Calculated properties

DFT (PBEsol) gives alpha-cristobalite SiO2 (#92) (+1% (110) biaxial strain) an average volume per atom of 15.1 Å³ per atom. Experimentally, unstrained SiO2 (P41212) has a volume of 14.27 Å³/atom (diffraction).
PET-MAD-S 1.6 (machine-learned potential) gives Mg2SiO4 (#36) an average volume per atom of 8.7 Å³ per atom. As measured, Mg2SiO4 (Pnma) has a volume of 10.34 Å³/atom (diffraction).